orthorhombic IrAlO₄ (space group Cmmm); hybrid DFT (HSE06); calculated E_gap: 0.00 eV
rhombohedral ordered GaP₀.₅As₀.₅ (space group R3̄m); mBJ; calculated E_gap: 1.10 eV; vs experiment: GaP0.5As0.5 (alloy, F-43m): band gap 2.0 eV (300 K)
orthorhombic ordered K₀.₇₅Rb₀.₂₅Cl (space group Cmmm); DFT (r2SCAN) (remark: without LO-TO splitting); highest-frequency Γ mode without LO–TO splitting: 155 cm-1
defect chalcopyrite CdAl₂Te₄; DFT-PBEsol; a: 6.139 Å; unit-cell parameter c: 11.79 Å; density: 5.058 g/cc; mean nearest-neighbor separation: 2.661 Å; vs experiment: a = 6.011, c = 12.21 Å (defect chalcopyrite, 298 K, structure uncertain), density 5.1 g/cm³ (defect chalcopyrite, structure uncertain)
orthorhombic Zn₃Ag (space group Cmmm), keeping the Cd₃Ag lattice; hybrid DFT (HSE06); calculated E_gap: 0.00 eV; vs experiment: unstrained Ag0.25Zn0.75 (alloy, P63/mmc): band gap 0 eV (a metal, no gap)
orthorhombic Cs₄AuBr₃ (space group Cmmm); DFT (r2SCAN); average volume per atom: 48.8 Å³ per atom
monoclinic LiSn₂I₅ (space group C2); hybrid DFT (HSE06); calculated E_gap: 1.78 eV
rhombohedral TaMn₃S₈ (space group R3̄m); r2SCAN+rVV10; density: 4.334 g/cc; mean nearest-neighbor separation: 2.376 Å; a: 6.783 Å; unit-cell parameter c: 17.37 Å; average distance between Mn and its 6 nearest neighbours: 2.372 Å; average distance between Ta and its 6 nearest neighbours: 2.436 Å
monoclinic GaAl₂BAs₄ (space group Pm); DD-r2SCANH; calculated minimum vertical band gap: 1.627 eV
tetragonal ordered MgSn₀.₅Si₀.₅P₂ (space group I4̄); TM (remark: doubtful: it includes the strain energy of another functional's geometry); enthalpy of formation: -0.36 eV per atom
monoclinic Zn₂HgAsI₃ (space group Pm); r2SCAN0; calculated minimum vertical band gap: 2.646 eV
NiPdAu2Sn8 (space group I4/mmm); HSEsol; calculated E_gap: 0.00 eV